DFT results

Q: What does HSE12s give for orthorhombic AlCuAg<sub>2</sub> in No. 44?
A: The calculated band gap is 0.00 eV.

Task: estimate the MS1 result for KH in R3m.
Answer: calculated band gap 4.01 eV

In the lab, Mg0.5Zn0.5O (alloy, P63mc) shows a band gap of 4.5 eV (film).
Task: estimate the LDA result for orthorhombic ordered Mg<sub>0.5</sub>Zn<sub>0.5</sub>O in No. 65 (P = 4.5 GPa).
Answer: calculated band gap 2.08 eV

Q: What does HSE12s give for Zr2Nb2CoIrSi4 in C222?
A: The calculated band gap is 0.00 eV.

Task: estimate the PBEsol result for SrPd5 in P6/mmm.
Answer: calculated band gap 0.00 eV

Measurements on ZnS (phase not stated) find a band gap of 3.6 eV (300 K).
Task: estimate the LDA result for trigonal ZnS in No. 156.
Answer: calculated band gap 2.09 eV

Q: What does HSE06 give for tetragonal GaInAu<sub>2</sub>Se<sub>4</sub> in No. 121?
A: The calculated band gap is 0.00 eV.

Q: What does rVV10 give for AlSiSe in R-3m?
A: The calculated band gap is 1.17 eV.

Task: estimate the HSE06 result for tetragonal ZnRh<sub>3</sub>W<sub>2</sub> in No. 123.
Answer: calculated band gap 0.00 eV

Q: What does TPSSh give for MgCd2Te3 in P3m1?
A: The calculated band gap is 1.82 eV.

Task: estimate the HSE06 result for trigonal ZnCd<sub>2</sub>MgO<sub>4</sub> in No. 156.
Answer: calculated band gap 1.52 eV

Task: estimate the DSH result for tetragonal Al<sub>2</sub>InP<sub>3</sub> in No. 119 (uniaxial [001] strain of +3%, laterally clamped).
Answer: calculated band gap 2.30 eV

As measured, YCoGe (Pnma) has a band gap of 0 eV (a metal, no gap).
Task: estimate the HSE12s result for YCoGe in P4/nmm.
Answer: calculated band gap 0.00 eV

Measurements on MnPd (P4/mmm) find a band gap of 0 eV (metallic, no gap).
Task: estimate the PBEsol result for MnPd in Cmmm (remark: not the ground state).
Answer: calculated band gap 0.00 eV

Q: What does rVV10 give for Cd3S2Se in C2?
A: The calculated band gap is 0.37 eV.

Task: estimate the HSE06 result for tetragonal CdLiPTe<sub>4</sub> in No. 82 (uniaxial [110] strain of -2.4%, laterally clamped).
Answer: calculated band gap 1.38 eV